PBEsol gives Sr2AlGaGe2 in Pmm2, #25 a calculated Eg of 0.00 eV.
PBEsol predicts that RuIrNiCu in Pmm2, #25 has a calculated Eg of 0.00 eV.
PBEsol gives tetragonal LaC2 in I4/mmm a calculated Eg of 0.00 eV. In experiments on LaC2 (I4/mmm), the band gap is 0 eV (tI6 (CaC2 type), a metal, no gap).
HSE06 predicts that the (100) surface of In3P2Sb in I-4m2 (10.8 Å film) has a calculated Eg of 1.23 eV.
HSE06@PBE predicts that a sheet of WMo2S6 in Cm (2 layers) has a calculated Eg of 1.80 eV.
PBEsol predicts that a (11-20)-oriented Ca2SeTe surface in R3m, #160 (thickness t = 9.5 Å) has a calculated Eg of 2.45 eV.
HSE06@PBE gives YLu3O6 in R3, #146 a calculated Eg of 6.31 eV.
HSE06@PBE predicts that a sheet of PbSnO2 in P2_1/m, #11 (number of layers: 2) has a calculated Eg of 2.01 eV.
PBEsol predicts that a (001)-oriented Co3Al4 surface in C2/m, #12 (thickness t = 13.5 Å) has a calculated Eg of 0.00 eV.
PBE0 predicts that TiHfS4 in F222, #22 has a calculated Eg of 1.24 eV.
HSE06 gives a (110)-oriented B1 lead telluride surface (thickness t = 9.2 Å) a calculated Eg of 1.35 eV. In the lab, bulk PbTe (rock salt, Fm-3m) shows a band gap of 0.31 eV (300 K).
HSE06 gives WMoTe4 in P-6m2, #187 a calculated Eg of 1.14 eV.
LDA gives a (11-20)-oriented InAlSb2 surface in R3m, #160 (thickness t = 4.5 Å) a calculated Eg of 1.23 eV.
PBE gives a (11-20)-oriented Cd5SSe2Te2 surface in R3m, #160 (thickness t = 8.9 Å) a calculated Eg of 1.30 eV.
PBE predicts that GeSi2N4 in P2_1/m, #11 has a calculated Eg of 3.73 eV.
PBE gives a (010)-oriented Pb5SSe2Te2 surface in R3m, #160 (thickness t = 6.6 Å) a calculated Eg of 0.55 eV.
HSE06 gives scandium(III) selenide in Pnma, #62 a calculated Eg of 0.97 eV. Experimentally, Sc2Se3 (Fddd) has a band gap of 2.13 eV.
r²SCAN gives a (100)-oriented dicobalt silicide surface in Pnma, #62 (thickness t = 9.8 Å) a calculated Eg of 0.00 eV. As measured, bulk Co2Si (Pnma) has a band gap of 0 eV (metallic, no gap).
MS2 predicts that HfSSe in P3m1, #156 has a calculated Eg of 0.74 eV.
HSE06 predicts that a (110)-oriented B3 beryllium telluride surface (thickness t = 7.9 Å) has a calculated Eg of 2.54 eV. In the lab, bulk BeTe (zinc blende, F-43m) shows a band gap of 2.8 eV (300 K, indirect, optical reflection).
r²SCAN predicts that a sheet of GeSb2Se4 in R3m (1 layer) has a calculated Eg of 0.28 eV.
PBEsol predicts that the (001) surface of rock-salt MgS in Fm-3m (7.8 Å film) has a calculated Eg of 2.71 eV.
HSE06@PBE predicts that InGa3AlAs5 in Cm has a calculated Eg of 0.81 eV.
HSE03 predicts that a sheet of SnSSe in P3m1, #156 (1 ML) has a calculated Eg of 1.46 eV. Measurements on SnSSe (alloy, P-3m1) find a band gap of 1.59 eV (nanostructure, diffuse reflectance).